Crystal, Symmetry, Functional, Remark, Result, experiment
KNb3O8, Cmcm, GGA-PBE, -, mean atomic volume 15.6 Å3/atom, volume 14.91 Å³/atom (diffraction)
B1 Be4, P4/nmm, RPBE, -, bulk elastic modulus 134 GPa, "bulk modulus 132 GPa (ceramic, contains BeO and BeB2 impurities, some porosity)"
Li1 O4 P1 Zn1, Cc, PBE0, -, a-axis lattice constant 17.313 Å; b lattice parameter 9.781 Å; c-axis lattice parameter 17.205 Å; angle β between lattice vectors a and c 111.00 deg, -
S4 Ta1 Tl3, I-43m, "r2SCAN, corrected for spin-orbit coupling", -, E_f -0.76 eV/atom, -
rocksalt RbF, -, LDA, "of the electrons alone, at long wavelengths", index of refraction (n) 1.49; optical anisotropy Δn 0.000, "refractive index 1.396 (cubic, at 589 nm)"
Fe7C3, Pnma, r2SCAN+D3, -, bulk elastic modulus 257 GPa, "Fe7C3 (phase not stated): bulk modulus 201 GPa (ferromagnetic, K' fixed at 4, powder X-ray diffraction)"
As1 Yb1, Fm-3m, vdW-DF3-opt2, -, aggregate shear modulus 32.7 GPa; orientation-averaged Young's modulus 83.6 GPa; Poisson coefficient ν in the isotropic approximation 0.280; C11 160 GPa; C12 14.9 GPa; C13 14.9 GPa, "C11 250.5 GPa (NaCl structure, single crystal, Brillouin scattering), C12 147.8 GPa (NaCl structure, single crystal, Brillouin scattering)"
Ba1 Cu1 F1 Te1, P4/nmm, r2SCAN+D4, -, E_f -2.14 eV/atom, -
langasite-type Sr3Ga3TaSi2O14, -, HSE, -, E_f -2.78 eV/atom, -
wolframite-type MnMoO4, -, PBE0, -, spin moment of manganese 4.15 μB, -
Mo2BC, Cmcm, optB88-vdW, -, a-axis lattice constant 3.110 Å; b lattice parameter 17.554 Å; c-axis lattice parameter 3.073 Å, -
Br2 Mn1, P-3m1, BLYP, it relaxed far from the starting structure, E_f -0.86 eV/atom, formation enthalpy -379.4 kJ/mol (298 K)
AlOCl, Pmmn, r2SCAN+D4, -, a-axis lattice constant 3.141 Å; b lattice parameter 3.612 Å; c-axis lattice parameter 7.846 Å, "a = 3.61, b = 3.62, c = 7.67 Å (diffraction, on the paper's own axes)"
Ba2 In1 Sm1 Te5, Cmc2_1, LDA, -, mean atomic volume 34.1 Å3/atom, "volume 35.76 Å³/atom (153 K, diffraction)"
Cr1 Sb2, Pnnm, vdW-DF-cx, -, longitudinal sound speed c_l 4.43 km s⁻¹; shear sound velocity 2.60 km s⁻¹; θ_D 302 K, "Debye temperature 291.1 K (single crystal, calorimetric, T^3 fit of low-temperature heat capacity)"
alpha-BeH2, Ibam, r²SCAN, -, mean atomic volume 7.8 Å3/atom, volume 8.09 Å³/atom (diffraction)
B4C, Cm, HSE, -, calculated band gap E_g 3.80 eV, B4C (R-3m): band gap 2.09 eV (optical measurements)
CsErZnSe3, Cmcm, GGA-PBEsol, -, E_f -1.42 eV/atom, -
ordered Ba0.6Sr0.4TiO3, C2/m, HSE06+D3, "of the electrons alone, at long wavelengths", index of refraction (n) 2.30; optical anisotropy Δn 0.00300, "Ba0.6Sr0.4TiO3 (alloy, Pm-3m): refractive index 2.25 (film, at 800 nm, Mn-doped)"
Na2 O3 S1, P-3, vdW-DF3-opt2, -, E_f -1.79 eV/atom, formation enthalpy -1100.8 kJ/mol (298 K)
NdAlGe, I41md, revTPSS, -, E_f -0.77 eV/atom, -
Ruddlesden-Popper Sr2TiO4, I4/mmm, vdW-DF3-opt2, without LO-TO splitting, top zone-centre optical mode 553 cm-1, "highest zone-centre phonon 578 cm⁻¹ (powder, Raman)"
C14 Laves phase TiCr2, -, LAK, -, spin moment of titanium 0.05 μB; spin moment of chromium 2.69 μB, -
1T-ZrS2, P-3m1, revPBE, it relaxed far from the starting structure, maximum Gamma-point phonon wavenumber with the LO-TO correction 329 cm-1, -